SrBaRhO$_4$ in I4mm, lattice parameters set to SrPbRhO$_4$ values by DFT (PBE) (remark: doubtful) => net magnetic moment 0.09 μB per atom
AuCuSn$_2$ in Pmma, uniaxially strained by +3% along [010], zero transverse strain by PBE+rVV10L => density of states within about 0.2 eV of the Fermi level 0.376 states/eV per atom
ordered W$_{0.75}$Mo$_{0.25}$O$_3$ in Pmm2 by PET-MAD-S 1.6 (machine-learned potential) => volume 14.0 Å³ per atom
WMoPt$_3$Al$_7$ in P312, -4.5% (11$\bar{2}$0) biaxial strain by r2SCAN meta-GGA => lattice constant a 4.845 Å, lattice constant c 8.108 Å, density 10.15 g/cm³, mean distance to the nearest neighbour 2.592 Å, shortest distance from Al to its first shell of neighbours 2.579 Å, longest distance from Al to its first shell of neighbours 3.035 Å
Mn$_3$FePd$_3$Ni in Imm2 by r2SCAN meta-GGA (remark: not the ground state) => net magnetic moment 2.14 μB per atom
ordered In$_{0.5}$Al$_{0.5}$N in P3m1, uniaxially strained by +1% along [0001], zero transverse strain by DFT-LDA => energy relative to the unstrained cell 1.372 meV/atom, uniaxial stress, positive in tension 3.509 GPa
NiCuAl in I4mm, -2% (100) biaxial strain by DFT (PBE) => density of states within about 0.2 eV of the Fermi level 0.476 states/eV per atom, mean Fermi velocity 6.286 10⁵ m/s, energy relative to the unstrained cell -0.269 meV/atom, mean in-plane stress, positive in tension 0.016 GPa
Fe$_7$Pd in Cmmm by r2SCAN meta-GGA => net magnetic moment 2.41 μB per atom
Os$_2$Hg$_2$O$_7$ in Fd$\bar{3}$m by DFT (PBE) => density of states within about 0.4 eV of the Fermi level 0.560 states/eV per atom
ordered Ga$_{0.25}$Al$_{0.75}$Sb in Pmm2 by DFT (PBEsol) => lattice constant a 4.513 Å, lattice constant b 5.855 Å, lattice constant c 8.429 Å, density 4.755 g/cm³, mean distance to the nearest neighbour 2.700 Å, shortest distance from Al to its first shell of neighbours 2.699 Å
ScYAl$_2$O$_6$ in P4/mmm by DFT (PBE) => formation energy -3.03 eV per atom
rutile titanium dioxide in P4$_2$/mnm, -1.5% (001) biaxial strain by Buckingham (force field) => volume 9.9 Å³ per atom [experimental value: unstrained TiO2 (P42/mnm): volume 10.39 Å³/atom (diffraction)]